First-principles data

With r2SCAN meta-GGA, we obtain for SrN2 (I4/mmm) a calculated E_gap of 0.00 eV.

Calculations on Be2Li9As2O2Cl3 (I4/mmm) with SCAN yield a calculated E_gap of 1.58 eV.

With HSE06 hybrid DFT, we obtain for Sc4V2O9 (P-3c1) a calculated E_gap of 2.92 eV.

Calculations on SnGe2Si (Pna21) with r2SCAN meta-GGA yield a calculated E_gap of 0.36 eV.

Calculations on BaS2 (I4/mcm) with HSEsol yield a calculated E_gap of 2.14 eV. In experiments on BaS2 (C2/c), the band gap is 2.72 eV (nanostructure, diffuse reflectance).

With r2SCAN meta-GGA, we obtain for Co16Mn7ScSi8 (Fm-3m) a calculated E_gap of 0.00 eV.

Calculations on Ag2W2O7 (Cmc21) with HSE06 hybrid DFT yield a calculated E_gap of 2.89 eV.

Calculations on VLaF7 (P-1) with r²SCAN+U+rVV10 yield a calculated E_gap of 1.56 eV.